LC-ωPBE predicts that Bi₆Cu₃S₁₀I [Pnma] (r2SCAN-optimized structure) has a calculated direct band gap of 5.60 eV.
HSE06 with spin-orbit coupling predicts that Tl₄Nb₂S₁₁ [P1̄] (geometry optimized at the r²SCAN+rVV10 level) has a calculated direct band gap of 1.86 eV.
GGA-PBE gives sinoite (disilicon dinitride oxide) a calculated direct band gap of 4.91 eV.
B3LYP gives potassium trihydrogen selenite (KH₃Se₂O₆) [Pbcn] a calculated direct band gap of 6.67 eV. Measurements on KH3Se2O6 (Pbcn) find an optical gap of 4.88 eV (single crystal, 293 K, optical absorption edge).
QSGW with the vertex predicts that Rb₃Sb₂Br₉ [P3̄m1] (geometry optimized at the r²SCAN+rVV10 level) has a calculated direct band gap of 3.43 eV. Experimentally, it has an optical gap of 2.48 eV (at an unstated temperature).
HSE06+D3 predicts that zinc-blende InSb [F-43m] has a calculated direct band gap of 0.60 eV. As measured, InSb (F-43m) has a band gap of 0.17 eV (zincblende, 300 K).
G0W0@HSE06 predicts that rock-salt BaO [Fm-3m] (on the r2SCAN structure) has a calculated direct band gap of 4.30 eV. As measured, it has a smallest direct gap of 3.98 eV (NaCl type, single crystal, 2 K, direct gap at X point).
r2SCAN0 predicts that tetraindium triselenide (In₄Se₃) [Pnnm] has a calculated direct band gap of 1.69 eV. When it is measured, the band gap is 0.65 eV.
PBE0 predicts that Ba₄B₁₁O₂₀F [Cmc2₁] has a calculated direct band gap of 7.43 eV.
r²SCAN gives Hg₃AsS₄Br [P6₃mc] a calculated direct band gap of 2.01 eV.
r2SCANh gives sodium β-alumina (NaAl₁₁O₁₇) a calculated direct band gap of 6.37 eV. Experiment gives it a band gap of 6.0 eV (β-alumina).
r²SCAN gives nickel(II) chromite (NiCr₂O₄) [Fd3̄m] a calculated direct band gap of 1.17 eV. In the lab, NiCr2O4 (Fd-3m) shows an optical gap of 1.8 eV (spinel, ceramic, 298 K, UV-Vis absorption).
HSE gives LaSbS2Br2 [P21/c] (on the r2SCAN+rVV10 structure) a calculated direct band gap of 3.04 eV.
QSGW gives Sr-åkermanite (Sr2MgSi2O7) [P-421m] (on the r2SCAN structure) a calculated direct band gap of 9.71 eV.
BEEF-vdW gives LiCa3OsO6 [R-3c] a calculated direct band gap of 1.11 eV.
DD-RSH-CAM with spin-orbit coupling gives NaH3Se2O6 [P21/c] (on the r2SCAN structure) a calculated direct band gap of 8.25 eV. In experiments on it, the optical gap is 4.95 eV (α, single crystal, 293 K, optical absorption edge).
G0W0@HSE06 predicts that ZnAs2 [P21/c] (on the r2SCAN structure) has a calculated direct band gap of 1.18 eV. In experiments on ZnAs2 (P21/c), the band gap is 0.9 eV (298 K).
LC-ωPBE predicts that antifluorite dipotassium telluride (geometry optimized at the r²SCAN+rVV10 level) has a calculated direct band gap of 7.50 eV.
LAK predicts that Sm₂Ti₂O₅S₂ [I4/mmm] (r2SCAN-optimized structure) (remark: 4f levels left out) has a calculated direct band gap of 1.42 eV. In experiments on it, the band gap is 2.13 eV.
HSE gives BaHgSe₂ [Pmc2₁] a calculated direct band gap of 1.68 eV. In the lab, it shows a band gap of 1.56 eV (optical diffuse reflectance spectroscopy).
optB86b-vdW gives Ba₃InS₄Cl [I4/mcm] a calculated direct band gap of 2.90 eV.
r2SCAN+D3 gives Os2Si3 [Pbcn] a calculated direct band gap of 0.95 eV. Experiment gives it a band gap of 2.3 eV (Ru2Si3 type, orthorhombic, 300 K, direct).
GGA-PBE predicts that beta-gallium monosulfide has a calculated direct band gap of 2.06 eV. When it is measured, the smallest direct gap is 3.05 eV (hexagonal).
B3LYP predicts that Cs2AgF4 [Cmce] has a calculated direct band gap of 3.46 eV.